Al4Mn [No. 87] by r2SCAN => average volume per atom 15 A^3/atom
NbSi [No. 63], (1 1 2) surface by r2SCAN => E_vac − E_F 4.1 eV
BiHgSb [No. 12], (0 0 1) surface by r²SCAN+rVV10 => surface energy 0.3 J/m²
ternary skutterudite Ge3Ir2S3 [R-3] by r²SCAN+rVV10 => density 8.09 g/cm3, E_hull (compound itself excluded from the hull) -100 meV per atom, E_coh 5.17 eV per atom [experiment: IrGe1.5S1.5 (alloy, skutterudite-type, ordered anions, R-3): density 8.12 g/cm³ (298 K, X-ray density)]
NaK2As [No. 194] by r2SCAN => average volume per atom 32 A^3/atom
SnNiSb2 [No. 71] by r2SCAN => density 7.31 g/cm3, E_hull (compound itself excluded from the hull) 40 meV per atom, E_coh 3.33 eV per atom, density of states at the Fermi level 0.37 per eV per atom
Co3Mn2Si [No. 65] by PBEsol+DMFT at 600 K with a fixed double counting => magnetic-ion contribution to the states at the poorer edge of the DMFT gap (0 if there is no gap or a wide band sets it) 0.00 %
C6ON2S4F [Cmc21] by r²SCAN+rVV10 => average volume per atom 14 A^3/atom [experiment: volume 14.19 Å³/atom (293 K, diffraction)]
Ga5In2Mg4 [No. 10] by derived from VASP (r²SCAN) and from the RPA on formation and cohesion (on r²SCAN's orbitals) => shift in formation energy E_f on going from DFT to RPA 0.018 eV per atom
rocksalt manganese(II) oxide, start: r²SCAN by spin-polarised G0W0@r²SCAN => energy of the lowest unoccupied d state above the CBM (G0W0 from r2SCAN) 1.78 eV
Zn4MgS5 [No. 156] by HSE06 => calculated bandgap 3.5 eV
Mg15Si [P-6m2], (20-21) surface by r2SCAN => surface energy 0.7 J/m²